PdCo2PtGe2 (space group Amm2), at 1.5 GPa
functional: PBEsol
maximum first-shell bond length around germanium: 2.925 Å
relative volume change: -0.793 %

CH$_{7}$N$_{7}$O$_{4}$ (space group Pc), external pressure of 4.5 GPa
functional: r²SCAN+D3(BJ)
mean atomic volume: 7.7 Å³/atom
observed: CH7N7O4 (Pc) at ambient pressure: volume 9.59 Å³/atom (293 K, diffraction)

LiSe (space group P6$_{3}$/mmc)
functional: CAM-B3LYP
calculated bandgap energy: 3.90 eV

Ag$_{3}$Pt$_{2}$ (space group I4/mmm)
functional: EAM (force field)
bulk modulus K: 150 GPa

Bi$_{3}$Sb$_{2}$Se$_{2}$ (space group C2/m), at the lattice parameters of Bi$_{3}$Sb$_{2}$Te$_{2}$
functional: BEEF-vdW
DOS within ~0.2 eV of E$_{F}$: 0.418 states/eV per atom

FeBe$_{5}$ (space group F$\bar{4}$3m), +3% strain along the [001] axis, no transverse cell relaxation
functional: HSE06
magnetization M: 0.39 Bohr magnetons per atom

Au$_{2}$YMg (space group P6$_{3}$/mmc)
functional: MACE-MPA-0 (machine-learned potential)
mean atomic volume: 21.7 Å³/atom

scandium(III) sulfide (space group Fddd)
functional: HSE06
remark: doubtful
electron effective mass m*: 0.45 m₀

Ta$_{2}$PbBaO$_{6}$ (space group P4/mmm), under biaxial strain of +1% in the (001) plane
functional: r2SCAN
a-axis length: 4.114 Å
c-axis length: 8.122 Å
ρ: 9.694 g/cc
average nearest-neighbor distance: 2.211 Å
shortest Ta–X distance (X in the first shell): 2.021 Å
maximum first-shell bond length around tantalum: 2.057 Å

Ta2Ni5Pd5 (space group Pmmm)
functional: MS-PBEl
remark: doubtful: it includes the strain energy of another functional's geometry
formation energy from the elements: -0.26 eV per atom

Gd$_{3}$S$_{2}$F$_{4}$ (space group I4/mmm), +3% strain applied along the [001] axis
functional: WC
remark: doubtful: the average over energy may be far from the value at the Fermi level itself, and can even change the other way
DOS within ~0.2 eV of E$_{F}$: 2.727 states/eV per atom

ordered Mg$_{0.5}$Zn$_{0.5}$O (space group P3m1)
functional: LDA
mean atomic volume: 11.6 Å³/atom